First-principles data

When As substituting for S (site 2 of 3) in NbW2S3Te3 (Cm) (1 in 9) is calculated with optB88-vdW, the density of states N(E) averaged over approximately EF ± 0.4 eV is 0.349 states/eV per atom.
When neutral Vac_Pt (next to 3 Ga) in Mg4Pt2GaSi (P-6m2) (32-atom cell, from the pure elements) is calculated with GGA-PBEsol (remark: doubtful), the E_form is 3.86 eV.
When a (11-20)-oriented film of lithium bromide (LiBr) (about 8 Å thick, with F for the outermost Br) is calculated with GGA-PBEsol, the E_vac − E_CBM is 1.48 eV.
We ran BEEF-vdW on a neutral Pt-on-Cu antisite (site 5 of 5) in Pt4NiCu11 (Fmmm) (32-atom cell, from the pure elements) (remark: doubtful: it includes the strain energy of another functional's geometry) and found that its E_form is 0.42 eV.
When the (010) surface of YTaIr2Sb2 (Pmn21) (9.0 Å film) is calculated with HSE, the calculated band gap Eg is 0.31 eV.
When the (001) surface of ScCo4Sn2Ge4 (I-42m) (8.3 Å film) is calculated with r2SCAN+rVV10, the calculated band gap Eg is 0.00 eV.
When neutral O_i in Ba5Au2O8 (I4/mmm) (30-atom cell) is calculated with r2SCAN+SOC (remark: doubtful: the moment doesn't fit the electron count, so bands are partly filled on this k-mesh), the calculated largest spacing between adjacent energy levels near the Fermi level is 0.900 eV and the calculated HOMO-LUMO gap is 0.000 eV.
We ran DFT-LDA on L10 CoPt and found that its density of states N(E) averaged over approximately EF ± 0.4 eV is 1.251 states/eV per atom, its spin polarisation in the vicinity of the Fermi level is -47.20 %, its highest spin magnetic moment among all atomic sites is 1.772 μB, its E_MAE (easy axis > 0) is 0.842 meV/atom, its magnetocrystalline anisotropy energy density (positive for an easy axis) is 10.45 MJ/m³ and its M_orb for the most magnetic atomic species is 0.096 μB. Measurements on it find an ordered moment of 1.7 μB (for Co, on a powder) and a magnetic anisotropy constant of 4.9 MJ/m³.